Calculated properties

rock-salt PbTe in Fm-3m by MS2 → volume 34 Å³ per atom [measured: volume 33.36 Å³/atom (120 K, diffraction)]
Rh in Fm-3m by GGA-PBEsol → lattice constant a 3.783 Å, density 12.63 g/cm³, mean distance to the nearest neighbour 2.675 Å, mean distance from Rh to its 12 nearest neighbours 2.675 Å [measured: a = 3.803 Å (fcc), density 12.41 g/cm³ (ccp, 293 K)]
InAlN2 in P3m1, +0.8% biaxial strain in the (0001) plane by PBEsol on HSE06 bands + spin-orbit coupling → electron mobility at 300 K (mean over directions) 915.6 cm²/(V s), electron mobility at 300 K (in the strained plane, on average) 901.0 cm²/(V s), electron mobility at 300 K (normal to the strained plane) 944.7 cm²/(V s), hole mobility at 300 K (mean over directions) 34.95 cm²/(V s), hole mobility at 300 K (in the strained plane, on average) 44.33 cm²/(V s), hole mobility at 300 K (normal to the strained plane) 16.21 cm²/(V s)
AlN, +0.75% uniaxial strain parallel to [11$\bar{2}$0] by GGA-PBEsol → mean transverse strain -0.194 %
ordered In$_{0.5}$Al$_{0.5}$P in P3m1, -1.5% equibiaxial strain in (0001) by GGA-PBEsol → strain normal to the (0001) plane 0.821 %
ordered AgAl$_{0.5}$Ga$_{0.5}$Te$_2$ in I$\bar{4}$ by PBE+D3 → hole mass (harmonic mean over directions) 0.194 m_e, energy of mixing from AgGaTe2 and AgAlTe2 in the I-42d structure 1.292 meV/atom
GaInNSb in R3m by vdW-DF-cx (remark: doubtful) → mean Fermi velocity 4.403 10⁵ m/s
rock-salt ScS in Fm-3m, at 8 GPa by r²SCAN → density of states within about 0.2 eV of the Fermi level 0.467 states/eV per atom, mean Fermi velocity 8.069 10⁵ m/s, Drude plasma energy (mean over directions) 7.068 eV, resistivity times mean free path, ρλ (mean over directions) 8.375 10⁻¹⁶ Ω m²
GaIn$_2$PSb$_2$ in I$\bar{4}$m2 by PET-OMAD-S (machine-learned potential) → energy of formation -0.1 eV per atom
alpha-Pt$_2$Si, +0.5% equibiaxial strain in (001) by GGA-PBEsol → resistivity times mean free path, ρλ (in the basal plane) 16.98 10⁻¹⁶ Ω m², resistivity times mean free path, ρλ (along c) 6.127 10⁻¹⁶ Ω m², energy relative to the unstrained cell 0.872 meV/atom, mean in-plane stress, positive in tension 1.711 GPa
NTi, at 4.5 gigapascals by GGA-PBEsol → lattice constant a 4.184 Å, density 5.612 g/cm³, mean distance to the nearest neighbour 2.092 Å, shortest distance from N to its first shell of neighbours 2.092 Å, longest distance from N to its first shell of neighbours 2.092 Å, change in volume -1.443 % [measured: NTi (cubic, Fm-3m) at ambient pressure: a = 4.24 Å (298 K); NTi (face-centred cubic, Fm-3m) at ambient pressure: density 5.4 g/cm³ (298 K)]
InN$_3$Sc$_2$ in I$\bar{4}$m2 by SevenNet-l3i5 (machine-learned potential) → volume 15 Å³ per atom